Simulation summary

At the PBEsol level, Sn2Ge3Te5 (C2/m) shows a calculated band gap of 0.15 eV. At the PBE level, Sr2PdO3 (Immm) (+3.6% (001) biaxial strain, out-of-plane dimension fixed) (remark: doubtful: the gap is so narrow that the bands may be crossed or inverted) shows a calculated E_g^dir of 0.131 eV. At the MACE-MPA-0 (machine-learned potential) level, ErZn5 (P6/mmm) (-1.5% uniaxial strain along [0001]) shows a mean atomic volume of 16.5 A^3/atom. Measurements on unstrained ErZn5 (P6/mmm) find a volume of 17.54 Å³/atom (diffraction). At the PET-OMat-S (machine-learned potential) level, Cd2Zn2S3Se (P3m1) shows an E_form of -0.67 eV atom⁻¹. According to HSE06@PBE, Sr2HfSnO6 (P4/mmm) has a calculated E_g^dir of 4.441 eV. According to SevenNet-0 (machine-learned potential), InAlPSb (R3m) (lattice fixed to that of InAlAsSb) (remark: without LO-TO splitting) has a highest phonon wavenumber at q = 0 (without LO–TO splitting) of 387 cm⁻¹. According to Vashishta (force field), SiO2 (P1) (-3.6% biaxial strain in the (001) plane) has an energy relative to the unstrained structure of 7.299 meV/atom and a mean in-plane stress σ_∥ (positive = tensile) of -1.990 GPa. According to GFN1-xTB (tight binding), TiVC2 (R-3m) (biaxially strained by -3% in the (11-20) plane) has a mean atomic volume of 8.8 A^3/atom. At the r2SCAN level, γ-TiCu (P4/nmm) (+1.5% uniaxial strain along [110]) (remark: doubtful) shows a maximum first-shell bond length around titanium of 3.128 Å. According to r2SCAN, SnGeO2 (R-3m) has an E_form of -0.59 eV atom⁻¹. At the rSCAN level, a two-dimensional (2D) nanosheet of BiSbTe3 (remark: doubtful) shows a conduction band minimum below the vacuum level of 4.47 eV. At the GFN1-xTB (tight binding) level, SnGe (I212121) (biaxially strained by -1.6% in the (001) plane) shows a mean atomic volume of 27.8 A^3/atom.